## cubic CaCsCl3, on the r2SCAN+rVV10 structure
TASK results
calculated minimum vertical gap between the valence and conduction bands: 7.65 eV

## KInTe2O6 (Pnma), on the r2SCAN structure
G0W0 from r2SCAN results
calculated bandgap: 5.04 eV

## rhombohedral LaAlO3 (R-3c)
r2SCAN meta-GGA results
mean atomic volume: 10.9 Å3/atom
experiment: volume = 10.85 Å³/atom (diffraction)

## In5RhCe (P4/mmm)
vdW-DF2 results
site-resolved spin magnetic moment of Ce: 1.03 Bohr magnetons
experiment: ordered moment = 0.59 μB (tetragonal HoCoGa5-type, single crystal, for Ce, neutron diffraction refinement)

## Ag2CrO4 (Pnma)
MS2 results
mean atomic volume: 13.7 Å3/atom
experiment: volume = 13.99 Å³/atom (diffraction)

## CsCl-type CsI (Pm-3m)
PBE+D3 results
remark: without LO-TO splitting
highest phonon wavenumber at q = 0 (without LO–TO splitting): 58 cm-1
experiment: highest zone-centre phonon = 63.7 cm⁻¹ (give or take 1.7)

## Nb2Mn4O9 (P-3c1)
PBE+U results
remark: of the electrons alone, at long wavelengths
refraction index: 2.25
birefringence δ: 0.0740

## alpha-MnMoO4 (C2/m)
r2SCAN+D3 results
remark: D3 may have made this false
a-axis lattice constant: 10.442 Å
length of lattice vector b: 9.429 Å
c-axis length: 7.121 Å
crystallographic angle β: 106.94 deg
experiment: a = 10.469, b = 9.516, c = 7.143 Å (single crystal, single-crystal X-ray diffraction, on the paper's own axes)